vdW-DF2 predicts that BaBiO3 (space group P-1, triclinic) has a mean atomic volume of 18 A^3/atom. As measured, BaBiO3 (C2/m) has a volume of 16.51 Å³/atom (diffraction).
DFT-PBEsol predicts that ordered CsAlSe0.5S1.5 (space group Pm, monoclinic) has a mean atomic volume of 34 A^3/atom.
DFT (r2SCAN) predicts that CdInIr4Si2Sr4 (space group I4mm, tetragonal) has a mean atomic volume of 24 A^3/atom.
OFR2 gives Ca2LaSi6 (space group P6/mmm, hexagonal) a mean atomic volume of 21 A^3/atom.
DFT (r2SCAN) predicts that MnO (space group Cmc21) (-3% biaxial strain in the (001) plane) has a mean atomic volume of 12 A^3/atom. Experiment gives unstrained MnO (Fm-3m) a volume of 10.98 Å³/atom (diffraction).
GFN1-xTB (tight binding) predicts that CGe3Si2 (space group P3m1, trigonal) (-0.5% biaxial strain in the (10-10) plane) has a mean atomic volume of 20 A^3/atom.
PET-OMAD-S (machine-learned potential) gives ordered InP0.5As0.5 (space group P-4m2, tetragonal) a mean atomic volume of 27 A^3/atom.
DFT (LDA) gives Al5As4In2P3 (space group R3m, rhombohedral) (-4.5% uniaxial strain along [0001]) a mean atomic volume of 22 A^3/atom.